Computed values

r2SCAN run on trigonal Zr2NbBeB5 (P3m1, No. 156) finished: volume per atom = 10 A^3/atom
r2SCAN run on orthorhombic CoPt2 (Immm, No. 71) finished: volume per atom = 14 A^3/atom
r2SCAN run on cubic CaPtGe (P213, No. 198) finished: volume per atom = 22 A^3/atom [measured: CaPtGe (Pnma): volume = 19.59 Å³/atom (diffraction)]
r²SCAN+rVV10 run on K2Cu2SeS (P-6m2) finished: volume per atom = 22 A^3/atom
r2SCAN run on tetragonal La4LuBiV6O24 (I-4m2, No. 119) finished: volume per atom = 15 A^3/atom
r²SCAN+rVV10 run on triclinic Ag3CuSi2Te6 (P1, No. 1) finished: volume per atom = 29 A^3/atom
r²SCAN+rVV10 run on orthorhombic CsSmCdTe3 (Cmcm, No. 63) finished: volume per atom = 38 A^3/atom [measured: volume = 37.87 Å³/atom (293 K, diffraction)]
r²SCAN+rVV10 run on orthorhombic MgCd5As4 (Pbca, No. 61) finished: volume per atom = 25 A^3/atom